Ge5S4Se6 [P-3m1], +3.6% biaxial strain in the (0001) plane
functional: DFT-LDA
cell volume per atom: 20.2 Å³ per atom

zirconium silicate [P2/c], at a pressure of 6 GPa
functional: rigid-ion Morse (force field)
remark: doubtful: it relaxed to a cell whose proportions differ from the given one's by over 8%
cell volume per atom: 11.5 Å³ per atom
measured: ZrSiO4 (I41/amd) at ambient pressure: volume = 10.88 Å³/atom (diffraction)